Q: What does DFT (LDA) give for rhombohedral DyLiS₂ in R-3m, #166?
A: The density of states within about 0.2 eV of the Fermi energy is 3.620 states/eV per atom, the mean magnitude of the group velocity on the Fermi surface is 0.175 10⁵ m/s, the degree of spin polarisation around E_F is -100 % and the maximum spin magnetic moment on a single atom is 4.810 μB.

Q: What does DFT-PBE give for hexagonal GdH₃O₃ in P6₃/m, #176?
A: The net magnetization is 1.00 μB/atom.
In experiments on it, the saturation moment per atom is 0.9986 μB (powder, in a saturating field, 2 K, SQUID magnetisation).